TiFe2In (P4/mmm)
functional: PBEsol
D_calc: 8.445 g/cm3
average nearest-neighbor distance: 2.600 Å
cell length a: 4.148 Å
c lattice constant: 3.135 Å
mean In-site bond distance (CN = 8): 2.600 Å

In2Al2PAs3 (No. 65)
functional: PBEsol
density of states within about 0.2 eV of the Fermi energy: 0.469 states/eV per atom

niobium tin selenide NbSnSe4 (No. 12), keeping the NbSnS4 lattice
functional: r2SCAN+rVV10
density of states within about 0.2 eV of the Fermi energy: 0.341 states/eV per atom

Ni3AgSn2Sb (Cm), +1.5% biaxial strain in the (100) plane
functional: r2SCAN
calculated energy band gap: 0.0 eV

Cu2P2O7 (P21/c)
functional: r2SCAN
cell length a: 4.557 Å
b lattice parameter: 9.940 Å
c lattice constant: 5.381 Å
D_calc: 4.210 g/cm3
average nearest-neighbor distance: 1.596 Å
lattice angle β of the conventional cell: 103.0 degrees
lab value: Cu2P2O7 (C2/c): density = 4.15 g/cm³

epsilon-Co3N, under biaxial strain of -1% in the (11-20) plane
functional: r2SCAN
remark: doubtful
elastic strain energy: 2.235 meV atom⁻¹
average in-plane normal stress (+ tensile, − compressive): -3.777 GPa

barium chromium fluoride BaCrF6 (No. 225), parallel spins
functional: LDA
density of states within about 0.4 eV of the Fermi energy: 0.520 states/eV per atom
spin polarisation of the electronic states near the Fermi level: 100 %
maximum local spin moment: 1.567 μ_B

ScIrPdB2 (I-4m2), on the lattice of ScIrCoB2
functional: r2SCAN
density of states within about 0.2 eV of the Fermi energy: 0.282 states/eV per atom
G_H: 164.8 GPa
E_VRH: 423.4 GPa
C11: 511.7 GPa
C12: 311.3 GPa
C13: 203.2 GPa

Sc2CI2 (No. 166), initialized in the C2/m phase
functional: SevenNet-l3i5+D3(BJ) (machine-learned potential)
lowest optical phonon frequency at Γ (imaginary shown as negative): 61.47 cm-1

Co-Ag-Sn compound CoAg2Sn4 (No. 12)
functional: PET-OMat-S (machine-learned potential)
atomic volume: 22 Å³/atom

zinc copper oxide Zn3CuO (No. 221), keeping the Ni3CuO lattice
functional: PET-OMat-S (machine-learned potential)
speed of sound (longitudinal, polycrystalline): 5.826 km s⁻¹
S-wave velocity of the polycrystalline material: 2.170 km s⁻¹
Debye characteristic temperature from elastic data: 324.0 K

scandium tin selenide Sc4SnSe3 (No. 65), under biaxial strain of -0.75% in the (010) plane
functional: HSE06
atomic volume: 21 Å³/atom

Zr4B2SbS (No. 187)
functional: SevenNet-l3i5 (machine-learned potential)
E_f: -1.0 eV per atom

praseodymium nickel silicide PrNiSi (No. 109)
functional: HSE06
atomic volume: 19 Å³/atom

Hf-Ag-In compound Hf4AgIn3 (No. 139), under biaxial strain of +3% in the (100) plane
functional: PET-OMat-S (machine-learned potential)
elastic strain energy: 11.32 meV atom⁻¹
average in-plane normal stress (+ tensile, − compressive): 2.684 GPa

Y-Ni-In compound Y2Ni2In (No. 71)
functional: MACE-MPA-0 (machine-learned potential)
E_f: -0.5 eV per atom

Ta-V-Co compound Ta3VCo2 (No. 42)
functional: HSE06
E_f: 0.0 eV per atom

CrNi5 (Cmmm)
functional: LDA
remark: doubtful
atomic volume: 10 Å³/atom

K4AuCuAsP (No. 8), at a pressure of 2 GPa
functional: N12
calculated energy band gap: 1.2 eV

beryllium arsenide BeAs2 (No. 15), under biaxial strain of +0.8% in the (001) plane
functional: HSE06
d_max from As to its first coordination shell: 2.437 Å
ε_⊥ (normal to the (001) plane): -0.571 %

L10 FeNi (P4/mmm), +2.4% uniaxial strain along [001], other dimensions held
functional: r2SCAN
density of states within about 0.2 eV of the Fermi energy: 0.583 states/eV per atom
mean Fermi velocity ⟨v_F⟩: 5.228 10⁵ m/s
spin polarisation of the electronic states near the Fermi level: -51.48 %
maximum local spin moment: 2.873 μ_B
lab value: unstrained Fe0.5Ni0.5 (alloy, Fm-3m): ordered moment = 2.6 μB (for Fe, neutron diffraction and magnetometry)

ZrTiFe2Ir2Ga2 (No. 23)
functional: HSE06
calculated energy band gap: 0.6 eV

Sn4SeS3 (No. 8), 50% unlike-species pairs, Cm ordering
functional: mBEEF
calculated energy band gap: 0.5 eV
lab value: SnS0.75Se0.25 (alloy, orthorhombic, Pnma): smallest direct gap = 1.2 eV (film, UV-Vis transmission)

Zn2SiO4 (I-42d)
functional: PBEsol
atomic volume: 11 Å³/atom
lab value: Zn2SiO4 (R-3): volume = 12.42 Å³/atom (diffraction)

PbSe (Amm2), on the lattice of PbS
functional: PBEsol
density of states within about 0.2 eV of the Fermi energy: 0.056 states/eV per atom

Ni2AgPb (P4/mmm)
functional: LDA
remark: doubtful: it includes the strain energy of another functional's geometry
ΔE (vs. I4/mmm phase): 34.64 meV atom⁻¹

CMn2 (No. 12), moments aligned ↑↑↓↓
functional: MGGAC
calculated energy band gap: 0.0 eV

B4BiAsSb2 (No. 38), under biaxial strain of +0.8% in the (001) plane
functional: HSE06
optical absorption threshold at 10 per micron: 3.203 eV
589 nm reflectivity: 29.72 %
index of refraction at 589 nm: 3.397
extinction coefficient k at 589 nm: 0.032
index of refraction at 193 nm: 2.365
extinction coefficient k at 193 nm: 3.161

C2H8Cl2N4O2Zn (P-1)
functional: rVV10
electron effective mass m*: 0.65 m_e

Fe-Pt-Ni compound Fe2Pt3Ni7 (No. 12)
functional: PBEsol
net spin moment: 1.0 μB per atom

zirconium selenide ZrSe3 (No. 11), under biaxial strain of +3% in the (001) plane
functional: HSE06+D3(BJ)
calculated minimum direct energy gap: 1.616 eV

lead calcium zinc sulfide PbCaZnS3 (No. 63)
functional: PET-MAD-S 1.6 (machine-learned potential)
remark: without LO-TO splitting
highest phonon wavenumber at q = 0 (without LO–TO splitting): 309 cm-1